DFT results

DFT-r2SCAN predicts that SrLaAg2Ga2 (P-3m1) (+1.2% uniaxial strain along [11-20]) (remark: doubtful: the k-mesh, or the interpolation on it, may be too coarse) has an energy relative to the unstrained cell of 0.508 meV/atom and a uniaxial stress, positive in tension of 0.281 GPa.

DFT (LDA) gives Ta2CrFe (Fm-3m) a lowest optical phonon at the zone centre (negative if imaginary) of 173.9 cm⁻¹.

AM05 predicts that B1 ZnO (under uniaxial strain of +1% in the [001] direction, other dimensions fixed) has an energy relative to the unstrained cell of 0.596 meV/atom and a uniaxial stress, positive in tension of 2.041 GPa.

DD-PBE0 gives RbScTe2 (P6_3/mmc) a theoretical band gap of 1.57 eV.

DFT-PBEsol gives CuMoO4-III (P-1) ((010) plane strained biaxially by -3%) (remark: not the ground state; doubtful: two programs disagree under PBEsol) a net magnetic moment of 0.00 μB per atom.

mBEEF predicts that MgCdS2 (P-4m2) (-3.6% biaxial strain in the (001) plane, other dimensions held) has a theoretical band gap of 3.20 eV.

DFT-r2SCAN predicts that ordered Mg0.25Cd0.5Zn0.25Te (Pmm2) has a volume of 33.1 Å³ per atom.

DFT-HSE06 gives In3AlP4 (Pm) a theoretical band gap of 1.98 eV. When In3AlP4 (alloy, P63mc) is measured, the band gap is 2.05 eV (nanostructure, 300 K, cathodoluminescence).

rVV10 predicts that ordered ZrS0.5Se1.25Te0.25 (P3m1) has a bulk modulus of 35 GPa.

mBEEF gives Cu5Sn (R32) a density of states within about 0.2 eV of the Fermi level of 0.275 states/eV per atom.

DFT-r2SCAN predicts that ordered Cs1.5K0.5AuAs0.5P0.5 (Pm) ((001) plane strained biaxially by +2%) has a lowest optical phonon at the zone centre (negative if imaginary) of 26.77 cm⁻¹.

DFT-r2SCAN predicts that Sn7Ge6Pb3 (Pm) has a volume of 31.5 Å³ per atom.

PET-OMat-S (machine-learned potential) gives Pd4Mg3In5 (P-43m) (remark: without LO-TO splitting) a highest zone-center phonon frequency of 202 cm⁻¹.

DFT-HSE06 gives KAg2Cu3P2 (R-3m) a theoretical band gap of 0.00 eV.

DFT-PBEsol gives KNa2Sb (Fm-3m) ((001) plane strained biaxially by -1.6%) a lowest optical phonon at the zone centre (negative if imaginary) of 88.75 cm⁻¹, a mean lattice thermal conductivity at 300 K of 1.384 W/(m K), a lattice thermal conductivity across the c axis at 300 K of 1.395 W/(m K), a lattice thermal conductivity along the c axis at 300 K of 1.361 W/(m K) and a mean lattice thermal conductivity at 300 K with a single isotope of each element of 1.386 W/(m K).

PET-OMat-S (machine-learned potential) gives Pd5Co (P4/mmm) (remark: not the ground state) a bulk modulus of 156 GPa.